Computed values

Task: estimate the HSE06+D3(BJ) result for Hf4ZrTiS2Se10 (P1) ((001) biaxial strain, ε = +1%).
Answer: theoretical smallest direct gap 1.076 eV

Q: What does HSE06+D3(BJ) give for C19H15NO6S4 (P-1) (under 0.5 GPa) (remark: doubtful: the cell isn't fully relaxed)?
A: The theoretical smallest direct gap is 1.689 eV.

Q: What does rev-vdW-DF2 give for ordered Sc2Se2Te0.5S0.5 (C2/m)?
A: The theoretical smallest direct gap is 0.964 eV.

Q: What does PBEsol+D3 give for ordered Mg0.5Hg0.5GeP2 (I-4) (+2.4% [001] uniaxial strain, lateral dimensions fixed)?
A: The theoretical smallest direct gap is 1.012 eV.

Task: estimate the HSE12 result for β′-molybdic anhydride.
Answer: theoretical smallest direct gap 3.140 eV
Measurements on MoO3 (orthorhombic alpha-MoO3, Pnma) find a smallest direct gap of 3.2 eV (nanostructure, diffuse reflectance spectroscopy).

Task: estimate the GW (G₀W₀@HSE06) result for LiRhSi2O6 (R3).
Answer: theoretical smallest direct gap 5.657 eV

Q: What does GW (G₀W₀@HSE06) give for the rubidium cesium niobium oxide Rb2CsNbO4 (I-42m) (shear strain of +1.5% between the [001] and [100] directions)?
A: The theoretical smallest direct gap is 5.650 eV.

Q: What does HSE give for ordered Hf0.5Zr0.25Ti0.25O2 (C2/m) ((001) biaxial strain, ε = +1.5%)?
A: The theoretical smallest direct gap is 4.100 eV, the hole mass (harmonic mean over directions) is 2.029 m_e, the energy relative to the unstrained cell is 5.292 meV/atom and the mean in-plane stress, positive in tension is 4.940 GPa.

Task: estimate the DSH result for Li6UO6 (R-3m) (+2% biaxial strain in the (0001) plane).
Answer: theoretical smallest direct gap 6.478 eV

Task: estimate the HSE06+D3(BJ) result for the zirconium tin sulfide ZrSn2S6 (P-3m1) (lattice fixed to that of ZrSn2Se6).
Answer: theoretical smallest direct gap 2.368 eV

Q: What does DFT-LDA give for the potassium silver platinum fluoride KAgPtF6 (P312) ((0001) biaxial strain, ε = +2%)?
A: The theoretical smallest direct gap is 2.129 eV.

Task: estimate the r²SCAN result for the barium strontium tungsten oxide Ba2SrWO6 (C2/m).
Answer: theoretical smallest direct gap 3.433 eV